compound & symmetry & system & theory & remark & result & measured \\
\hline
ordered CdS0.5Se0.5 & R3m & - & PET-OMat-S (machine-learned potential) & - & volume 28.0 Å³/atom & - \\
PbSi4C5 & I-4m2 & - & r2SCAN & - & density 5.405 g/cm³; mean distance to the nearest neighbour 1.933 Å; lattice constant a 3.191 Å; lattice constant c 22.90 Å; mean distance from the Pb site to its 4 nearest neighbours 2.211 Å & - \\
Cs2NaAlF6 & Fm-3m & - & PBEsol & doubtful & hole mass (harmonic mean over directions) 4.266 m_e & - \\
Y3AgZn2 & P-3m1 & - & PET-OMAD-S (machine-learned potential) & - & elastic constant C44 24.27 GPa; Poisson's ratio (Hill average) 0.310; longitudinal speed of sound in a polycrystal 3.993 km/s; transverse speed of sound in a polycrystal 2.095 km/s; elastic Debye temperature 248.0 K & - \\
KMg4Bi3 & P4/mmm & - & PBEsol & doubtful & mean electron effective mass 0.05 m_e & - \\
ordered Sn0.1875Si0.3125Ge0.5 & R3m & - & SG4 & - & density of states within about 0.4 eV of the Fermi level 0.098 states/eV per atom & - \\
Cs3Rb2LiSb2 & R-3m & - & PBEsol & - & calculated smallest direct gap 1.148 eV & - \\
germanium monoselenide & Pmmn & - & CAM-B3LYP & - & calculated band gap 2.57 eV & GeSe (Pnma): band gap = 1.2 eV (optical) \\
La2YScO8 & Cm & - & LC-ωPBE+SOC & - & volume 13.5 Å³/atom & - \\
Sc4Se3STe2 & C2 & - & r2SCAN & - & formation energy -1.82 eV/atom & - \\
α-zinc pyrovanadate & - & +3% biaxial strain in the (001) plane, other dimensions held & PBEsol & - & energy relative to the unstrained cell 11.12 meV/atom; mean in-plane stress, positive in tension 4.432 GPa & - \\
LaRuRhP2 & I-4m2 & - & HSE06 & - & density of states within about 0.2 eV of the Fermi level 0.258 states/eV per atom & - \\